Task: estimate the PBEsol result for the (110) facet of tetragonal BaSr4Zn (P4/mmm) (d_slab = 8.5 Å).
Answer: computed band gap E_g 0.00 eV

Q: What does HSE06 give for monoclinic Ca4Cu2S3O3 (C2)?
A: The computed band gap E_g is 0.84 eV.

Task: estimate the optPBE-vdW result for monoclinic Sr4FeCo3N8 (Cm).
Answer: computed band gap E_g 0.00 eV

Q: What does HSE06 give for the (001) surface of TiVSi4 (C2/m) (21.2 Å film)?
A: The computed band gap E_g is 0.00 eV.

Task: estimate the HSE06 result for tetragonal Ca3CuN2S (P4/mmm).
Answer: computed band gap E_g 0.00 eV

Task: estimate the LDA result for monoclinic Hf3Zr2Ti2N7 (C2/m).
Answer: computed band gap E_g 0.00 eV

Q: What does sX-LDA give for the (001) facet of monoclinic Rb2MoO2S2 (C2/c) (d_slab = 8.4 Å)?
A: The computed band gap E_g is 3.12 eV.

Task: estimate the HISS result for the (10-10) surface of TiNiSi (P-62m) (20.9 Å film).
Answer: computed band gap E_g 0.00 eV

Q: What does HSE06 give for V2GaC MAX phase?
A: The computed band gap E_g is 0.00 eV.

Task: estimate the HISS result for orthorhombic Zr2ZnN (Cmcm).
Answer: computed band gap E_g 0.00 eV

Q: What does r2SCAN give for the (001) facet of tetragonal gallium antimonide (P4_2/mnm) (d_slab = 4.3 Å)?
A: The computed band gap E_g is 1.50 eV.
Experimentally, bulk GaSb (F-43m) has a band gap of 0.67 eV.

Task: estimate the HSE06 result for tetragonal La5Ag4Sn (P4/mmm).
Answer: computed band gap E_g 0.00 eV

Task: estimate the optB88-vdW result for a (110) surface slab of molybdenum dioxide (around 10 angstroms thick, outermost oxygen swapped out for sulfur).
Answer: computed band gap E_g 0.00 eV

Q: What does HSE06 give for the (311) facet of silicon-I (9.8 Å film with H-terminated surfaces)?
A: The computed band gap E_g is 1.92 eV.
As measured, bulk Si (diamond cubic, Fd-3m) has a band gap of 1.1 eV.

Task: estimate the r2SCAN+SOC result for the (101) surface of Sc5Ru4In (P4/mmm) (9.4 Å film).
Answer: computed band gap E_g 0.00 eV

Q: What does PBEsol give for the (0001) surface of SnSb3 (R-3m) (11.0 Å film)?
A: The computed band gap E_g is 0.00 eV.

Task: estimate the HSE06 result for the (100) facet of monoclinic ZrTiTe3 (P2_1/m) (d_slab = 13.5 Å).
Answer: computed band gap E_g 0.00 eV

Q: What does HSE06 give for the (110) facet of cubic TiIrZn2 (F-43m) (d_slab = 6.5 Å)?
A: The computed band gap E_g is 0.00 eV.

Q: What does PBEsol give for the (110) facet of tetragonal Mg5Rh4Pd (P4/mmm) (d_slab = 4.4 Å)?
A: The computed band gap E_g is 0.00 eV.

Task: estimate the HSE06 result for the (100) facet of tetragonal Na2CdSiSe4 (I-4) (d_slab = 6.7 Å).
Answer: computed band gap E_g 2.94 eV

Q: What does HSE06 give for rhombohedral Ti2CoAl (R3m)?
A: The computed band gap E_g is 0.00 eV.

Q: What does HISS give for the (110) facet of cubic HfSeTe (F-43m) (d_slab = 11.0 Å)?
A: The computed band gap E_g is 0.80 eV.

Q: What does HSE12s give for the (11-20) surface of Ga2Al3As2Sb3 (R3m) (8.4 Å film)?
A: The computed band gap E_g is 1.36 eV.

Task: estimate the TASK result for the (100) facet of tetragonal LaRhPdSbAs (P4/nmm) (d_slab = 13.4 Å).
Answer: computed band gap E_g 0.00 eV

Q: What does HSE06 give for Cu4CoSnSiS7 (P1) (remark: not the ground state)?
A: The computed band gap E_g is 1.72 eV.

Q: What does HSE06 give for orthorhombic La2Sc2O4SeS (Amm2)?
A: The computed band gap E_g is 3.35 eV.

Q: What does PBEsol give for the (10-10) facet of trigonal MgRh3In2 (P-3m1) (d_slab = 3.9 Å)?
A: The computed band gap E_g is 0.00 eV.

Q: What does r2SCAN give for the (11-20) facet of rhombohedral Au2AgCuIn (R3m) (d_slab = 8.9 Å)?
A: The computed band gap E_g is 0.00 eV.

Q: What does r2SCAN+D3(BJ) give for ZrPt2S6 (C2/m)?
A: The computed band gap E_g is 1.05 eV.

Q: What does SG4 give for the (001) facet of orthorhombic ScZrZn3 (Cmcm) (d_slab = 8.5 Å)?
A: The computed band gap E_g is 0.00 eV.

Task: estimate the HSE06 result for the (11-20) surface of Ga3Al2P2Sb3 (R3m) (6.2 Å film).
Answer: computed band gap E_g 0.75 eV

Q: What does HSE06 give for the (11-20) facet of trigonal CsYMnBr6 (P312) (d_slab = 14.0 Å)?
A: The computed band gap E_g is 4.73 eV.